Task: estimate the PBE result for Cu in Fm-3m.
Answer: atomic volume 12.1 Å^3/atom
Experiment gives it a volume of 11.49 Å³/atom (180 K, diffraction).

Q: What does PET-OMAD-S (machine-learned potential) give for SOD-magnesium monoxide (-3% biaxial strain in the (001) plane)?
A: The atomic volume is 14.0 Å^3/atom.
As measured, unstrained MgO (Fm-3m) has a volume of 9.33 Å³/atom (diffraction).

Q: What does MACE-MPA-0 (machine-learned potential) give for tetragonal SnGe2O3 in P4/mmm?
A: The atomic volume is 15.0 Å^3/atom.

Q: What does PET-OMat-S (machine-learned potential) give for TaNbP2 in C2 (-0.5% biaxial strain in the (010) plane)?
A: The atomic volume is 15.9 Å^3/atom.